DFT results

According to DFT-PBEsol, ordered Mg₀.₅Hg₀.₅S (space group P4̄m2) (uniaxial strain ε = -3% along [001]) has a mean atomic volume of 23.7 Å3/atom.
According to DFT-PBEsol, alpha-aluminium hydride (+1% isotropic strain within the (101̄0) plane) has a mean atomic volume of 8.0 Å3/atom. In the lab, unstrained AlH3 (Pnnm) shows a volume of 9.52 Å³/atom (293 K, diffraction).
At the SCAN level, cubic boron arsenide (+1.5% isotropic strain within the (001) plane) shows a mean atomic volume of 13.9 Å3/atom. Experiment gives unstrained BAs (F-43m) a volume of 13.63 Å³/atom (diffraction).
According to PBEsol+D3(BJ), KF (space group Fm-3m) (+1% biaxial strain in the (001) plane) has a mean atomic volume of 18.2 Å3/atom. Experiment gives unstrained KF (Fm-3m) a volume of 19.11 Å³/atom (diffraction).
At the PET-OMAD-S (machine-learned potential) level, ilmenite-type MgGeO3 (space group R-3) (at 12 GPa) shows a mean atomic volume of 9.2 Å3/atom. Experiment gives MgGeO3 (R-3) at ambient pressure a volume of 9.67 Å³/atom (diffraction).
According to PET-OMAD-S (machine-learned potential), half-Heusler HfPtGe has a mean atomic volume of 19.0 Å3/atom.
According to GFN1-xTB (tight binding), BN (space group F-43m) (-2% biaxial strain in the (110) plane) has a mean atomic volume of 5.7 Å3/atom. In the lab, unstrained BN (F-43m) shows a volume of 5.91 Å³/atom (diffraction).
At the MACE-MPA-0 (machine-learned potential) level, Pd₂In₃ (space group P3̄m1) shows a mean atomic volume of 20.6 Å3/atom.
According to DFT-PBEsol, hcp yttrium (space group P6₃/mmc) has a mean atomic volume of 31.4 Å3/atom. Measurements on it find a volume of 33.79 Å³/atom (diffraction).
According to DFT (r2SCAN), 3C-silicon carbide (space group F4̄3m) has a mean atomic volume of 10.3 Å3/atom. Measurements on it find a volume of 10.35 Å³/atom (diffraction).
According to EAM (force field), TiWMoAl (space group F4̄3m) has a mean atomic volume of 17.0 Å3/atom.
According to MS2, B2 nickel monoaluminide (space group Pm3̄m) has a mean atomic volume of 11.7 Å3/atom. Experimentally, it has a volume of 11.96 Å³/atom (diffraction).
At the PBE+D3(BJ) level, SrGaSiH (space group P3m1) shows a mean atomic volume of 18.4 Å3/atom. When it is measured, the volume is 19.00 Å³/atom (diffraction).
According to RPBE, ordered Ga₀.₅Al₀.₅P (space group P3m1) has a mean atomic volume of 21.6 Å3/atom.
According to WC, HfNiGe (space group F4̄3m) (-2.4% isotropic strain within the (001) plane) has a mean atomic volume of 15.8 Å3/atom.
At the PET-OMAD-S+D3(BJ) (machine-learned potential) level, zincblende zinc(II) oxide (+1% isotropic strain within the (001) plane) shows a mean atomic volume of 11.6 Å3/atom. When unstrained ZnO (P63mc) is measured, the volume is 11.90 Å³/atom (293 K, diffraction).
According to PET-MAD-S 1.6 (machine-learned potential), RuIrAgCu (space group P3m1) has a mean atomic volume of 14.2 Å3/atom.
At the DFT-PBE level, ordered K₀.₇₅Na₀.₂₅Cl (space group Pm3̄m) shows a mean atomic volume of 30.5 Å3/atom.
According to PET-OMat-S (machine-learned potential), potassium lanthanum sulfide (space group R3̄m) (at p = 3 GPa) has a mean atomic volume of 27.4 Å3/atom. Measurements on KLaS2 (R-3m) at ambient pressure find a volume of 28.79 Å³/atom (300 K, diffraction).
At the PET-MAD-S 1.6 (machine-learned potential) level, 1T-lithium titanium disulfide (space group P3̄m1) shows a mean atomic volume of 15.8 Å3/atom. Experiment gives it a volume of 16.03 Å³/atom (diffraction).
According to DFT-PBEsol, rocksalt rubidium iodide (space group Fm3̄m) has a mean atomic volume of 48.6 Å3/atom. When it is measured, the volume is 49.21 Å³/atom (diffraction).
According to DFT (r2SCAN), TaW (space group Pm-3m) has a mean atomic volume of 16.8 Å3/atom.
According to DFT-PBEsol, Au (space group Fm-3m) has a mean atomic volume of 17.0 Å3/atom. Measurements on it find a volume of 16.96 Å³/atom (diffraction).
According to PET-OMat-S (machine-learned potential), cubic zinc(II) sulfide has a mean atomic volume of 20.2 Å3/atom. Experiment gives it a volume of 19.09 Å³/atom (diffraction).